First-principles data

TaVN2 (Amm2), +1.6% equibiaxial strain in (001)
functional: DFT-PBE
atomic volume: 10.1 Å³ per atom

Li6TeO6 (R-3)
functional: PET-MAD-S 1.6 (machine-learned potential)
atomic volume: 9.8 Å³ per atom
measured: volume 9.70 Å³/atom (diffraction)

FeNi3B4 (Pm)
functional: DFT-PBEsol
D(E_F): 0.427 states/eV per atom
spin polarization near the Fermi level: -8.51 %
largest single-site spin moment (m_max): 0.583 μ_B

Cd2AsI (P3m1), applied [0001]–[1-100] shear of +1.5%
functional: PBE+D3(BJ)
mean nearest-neighbour (NN) spacing: 2.682 Å
shortest I–neighbor distance in the first coordination shell: 3.024 Å
longest center-to-vertex distance in the I coordination polyhedron: 3.030 Å

SnReS2Se2 (P3m1), +0.5% equibiaxial strain in (0001)
functional: PBE+D3(BJ)
lattice parameter along the a axis: 3.507 Å
c: 11.86 Å
theoretical density: 6.925 g cm⁻³
mean nearest-neighbour (NN) spacing: 2.550 Å
shortest Se–neighbor distance in the first coordination shell: 2.553 Å
longest center-to-vertex distance in the Se coordination polyhedron: 2.704 Å

CuFeHf2O6 (R3)
functional: DFT-PBE
computed bandgap: 0.19 eV

MoVN2 (Pmm2)
functional: SevenNet-l3i5 (machine-learned potential)
formation enthalpy: -0.74 eV/atom

Ba2AlTaO6 (P4/mmm)
functional: DFT (LDA)
remark: doubtful
ε_s: 32.6

Cd8SSe7 (Pm), applied [100]–[001] shear of +4.5%
functional: DFT-PBEsol
mean nearest-neighbour (NN) spacing: 2.608 Å
shortest Se–neighbor distance in the first coordination shell: 2.626 Å
longest center-to-vertex distance in the Se coordination polyhedron: 2.656 Å

CoNi2Si6 (Immm), (001) biaxial strain, ε_∥ = +2.25%, ε_⊥ = 0
functional: CHGNet 0.3.0 (machine-learned potential)
strain energy per atom: 13.21 meV/atom
average in-plane stress (σ_xx + σ_yy)/2 (tensile > 0): 6.178 GPa

Y2ScAlO6 (P-6m2)
functional: AM05
atomic volume: 12.6 Å³ per atom

Bi2InGaO6 (P-6m2)
functional: DFT-PBEsol
effective mass of electrons: 0.36 mₑ

ScGe2SbTe5 (P3m1)
functional: rev-vdW-DF2
orientationally averaged effective hole mass (harmonic average): 0.122 mₑ

Pd2GeSi (P21), -1.5% equibiaxial strain in (100)
functional: DFT-PBEsol
lattice parameter along the a axis: 5.060 Å
lattice constant b: 4.635 Å
c: 5.071 Å
theoretical density: 8.819 g cm⁻³
mean nearest-neighbour (NN) spacing: 2.463 Å
shortest Pd–neighbor distance in the first coordination shell: 2.405 Å

LuTiAl2O6 (P4/mmm)
functional: SevenNet-0 (machine-learned potential)
remark: without LO-TO splitting
ω_max(Γ): 914 cm-1

2H-AgInO2 (P63/mmc)
functional: DFT-r2SCAN
remark: doubtful: the differences between the cells may be largely numerical noise or rounding
effective mass of electrons: 0.30 mₑ

PdCuNiSn (F-43m), at 5 GPa
functional: DFT-PBEsol
lattice parameter along the a axis: 6.040 Å
theoretical density: 10.47 g cm⁻³
mean nearest-neighbour (NN) spacing: 2.615 Å

InGaAl4P6 (P3m1)
functional: GFN1-xTB (tight binding)
atomic volume: 22.4 Å³ per atom

W3NbO8 (P2/m)
functional: DFT-PBE
formation enthalpy: -2.00 eV/atom

B1-MoN (Fm-3m)
functional: DFT-r2SCAN
theoretical density: 8.998 g cm⁻³
mean nearest-neighbour (NN) spacing: 2.165 Å
lattice parameter along the a axis: 4.330 Å
shortest interatomic distance involving Mo: 2.165 Å
measured: MoN (B1 (NaCl type), Fm-3m): a = 4.212 Å (film, reactive rf sputtered); MoN (hexagonal): density 9.18 g/cm³ (theoretical density)

Ba2SbVO6 (Amm2)
functional: DFT-r2SCAN
remark: doubtful
effective mass of electrons: 4.64 mₑ

NiAg (R-3m)
functional: DFT-r2SCAN
atomic volume: 13.9 Å³ per atom

MnTe (Cmcm), under uniaxial strain of +2.4% in the [010] direction
functional: DFT-PBEsol
longest center-to-vertex distance in the Te coordination polyhedron: 2.860 Å
avg. transverse strain ε_T: -0.992 %

LuNaSSe (I41md)
functional: r²SCAN+D3(BJ)-ATM
orientationally averaged effective hole mass (harmonic average): 0.526 mₑ

YNiGa3 (Cmmm)
functional: DFT-PBEsol
remark: doubtful
mean density of states in a window of roughly ±0.2 eV centred on E_F: 0.539 states/eV per atom

C2Ge5Si5 (Pm)
functional: MACE-MPA-0 (machine-learned potential)
remark: without LO-TO splitting
ω_max(Γ): 646 cm-1

RhAgCuIn (Pmmm)
functional: vdW-DF-cx
mean density of states in a window of roughly ±0.2 eV centred on E_F: 0.234 states/eV per atom
mean carrier speed at the Fermi energy: 6.857 10⁵ m/s

Ag3CuIn8 (C222), -2.4% strain along the [100] axis, no transverse cell relaxation
functional: PET-OMat-S (machine-learned potential)
strain energy per atom: 2.489 meV/atom
uniaxial stress (tension positive): -1.461 GPa

PbHg2SSe2 (P-3m1)
functional: DFT-PBE
lowest optical-branch frequency at the BZ center (negative for an imaginary mode): -78.02 cm-1

Cs3LuCl3Br3 (R3m)
functional: DFT-PBEsol
atomic volume: 41.6 Å³ per atom

CoAuGa2Al2 (R-3m)
functional: MACE-MPA-0 (machine-learned potential)
incompressibility: 92 GPa

Ca2CdGe (Fmmm)
functional: SevenNet-l3i5 (machine-learned potential)
atomic volume: 25.9 Å³ per atom